crystal; symmetry; case; lab value; functional; remark; result
FNaNb4O5; #123; +1% (001) biaxial strain; -; PET-OMAD-S (machine-learned potential); -; "E(ε) − E(0) 3.436 meV atom⁻¹; average in-plane stress (tensile positive) 4.160 GPa"
HfTa2WC4; R3m; -2% biaxial strain in the (0001) plane; -; GGA-PBEsol; -; cell volume per atom 10.7 Å³/atom
O5SnW; #5; -; -; PET-OMat-S+D3(BJ) (machine-learned potential); -; cell volume per atom 12.1 Å³/atom
GePd3Ru3Si2; #174; -; -; GGA-PBE; -; "mean density of states in a window of roughly ±0.2 eV centred on E_F 0.880 states/eV per atom; spin polarisation near the Fermi level -1.06 %; largest local magnetic moment (spin contribution) 0.266 μ_B"
cesium manganese trichloride; #166; -1.5% strain applied along the [1-100] axis; -; GGA-PBEsol; not the ground state; electron effective mass 1.42 m_e
GeSb2Se2Te2; #44; -; -; GGA-PBEsol; -; cell volume per atom 28.5 Å³/atom
HfSe8Zr3; #215; pressurized to 1 GPa; -; GFN1-xTB (tight binding); -; cell volume per atom 23.3 Å³/atom
HfN2V; #123; -; -; GGA-PBE; not the ground state; calculated band gap 0.00 eV
KLaO6Zr2; #121; -1.2% (001) biaxial strain; -; GGA-PBEsol; -; "hole eff. mass (directional harmonic avg.) 1.279 m_e; E(ε) − E(0) 3.898 meV atom⁻¹; average in-plane stress (tensile positive) -3.591 GPa"
CuHgO2; #156; -; -; rSCAN; -; "mean density of states in a window of roughly ±0.2 eV centred on E_F 0.743 states/eV per atom; average band velocity magnitude at E_F 2.037 10⁵ m/s"
Pb2HfTiO6; P4/mmm; -; -; GGA-PBE; -; electron effective mass 0.28 m_e
MoReS3Se; P3m1; +3% biaxial strain in the (0001) plane; -; PBE+D3(BJ); -; "cell parameter a 3.229 Å; cell parameter along the c axis 12.06 Å; volumetric mass density 6.976 g/cm³; ⟨d_NN⟩ 2.427 Å; smallest first-neighbour distance of rhenium 2.371 Å; longest Re–neighbour distance in the first coordination sphere 2.563 Å"
Ba3O9TiZr2; #123; -; -; r2SCAN meta-GGA; -; electron effective mass 0.77 m_e
rhombohedral germanium monotelluride; -; +2% equibiaxial strain in (0001), other strain components zero; -; GGA-PBEsol; -; "E(ε) − E(0) 7.351 meV atom⁻¹; average in-plane stress (tensile positive) 2.346 GPa"
AuGeLi2; #216; pressurized to 4.5 GPa; AuGeLi2 (F-43m) at ambient pressure: volume 14.68 Å³/atom (diffraction); r2SCAN meta-GGA; -; cell volume per atom 13.9 Å³/atom
VWSe4; P-6m2; -; -; PBE+D3(BJ); -; cell volume per atom 19.5 Å³/atom
BiCaFeO6Sr; #216; -; -; vdW-DF-cx; doubtful: it includes the strain energy of another functional's geometry; ΔE_f -2.07 eV/atom
O8SiSn2Ti; #35; -; -; rigid-ion Morse (force field); -; cell volume per atom 10.6 Å³/atom
Ba2S6TiV; #164; +1% (0001) biaxial strain; -; GGA-PBE; -; out-of-plane strain ε_⊥ for the (0001) orientation -0.335 %
BiK2NbO6; #146; -; -; DFT-LDA; doubtful; electron effective mass 0.70 m_e
CrMn2O4; #15; -; CrMn2O4 (spinel): saturation moment per atom 0.154 μB; r2SCAN meta-GGA; -; net magnetic moment μ 0.29 Bohr magnetons per atom
Se4SnTi; #156; -; -; PBE+D3(BJ); -; frequency of the lowest Γ-point optical mode (negative values denote imaginary frequencies) 22.44 cm⁻¹
HfO6RuSr2; #87; -; -; MACE-MPA-0 (machine-learned potential); -; frequency of the lowest Γ-point optical mode (negative values denote imaginary frequencies) -36.14 cm⁻¹
Ruddlesden-Popper Ba3S7Zr2; #139; -0.8% (001) biaxial strain; unstrained Ba3S7Zr2 (I4/mmm): volume 26.55 Å³/atom (295 K, diffraction); r2SCAN+D3(BJ)-ATM; -; cell volume per atom 26.3 Å³/atom